We ran r2SCAN on Co₆LiP₄ [No. 187] and found that its total magnetic moment per atom is 0.00 μB per atom. We ran r2SCAN on Cr₂MnNiO₆ [No. 146] and found that its volumetric mass density is 5.49 g/cm³ and its cohesion energy is 5.26 eV/atom. We ran r2SCAN on Li3Sc3As4 [R-3m] and found that its shear modulus μ is 56 GPa and its modulus of elasticity in tension is 135 GPa. When IrFeMn₄ [No. 38] is calculated with r2SCAN, the volumetric mass density is 9.66 g/cm³, the signed distance to the hull of all other phases (positive above) is 71 meV per atom, the cohesion energy is 4.29 eV/atom and the D(EF) is 0.64 per eV per atom. We ran r2SCAN on ReFeF₇ [No. 8] and found that its magnetization μ_0M (r2SCAN) is 0.18 T. We ran r2SCAN+U on 3R-CrCuO₂ and found that its maximum local magnetic moment is 2.44 μB, its saturation magnetic polarisation Js is 0.00 T and its ferromagnetic stabilization energy relative to the lowest competing magnetic order is -6 meV per magnetic atom. Experimentally, it has an ordered moment of 2.8 μB (for Cr, give or take 0.2, the largest moment of an elliptical helix, at 5 K, by neutron diffraction, on a single crystal). We ran PBE on BeIr₂LaSi [No. 129] and found that its shear modulus μ is 46.3 GPa and its modulus of elasticity in tension is 126 GPa. When YLiS₂ [No. 141] is calculated with r2SCANh, the total magnetic moment per atom is 0.00 μB per atom.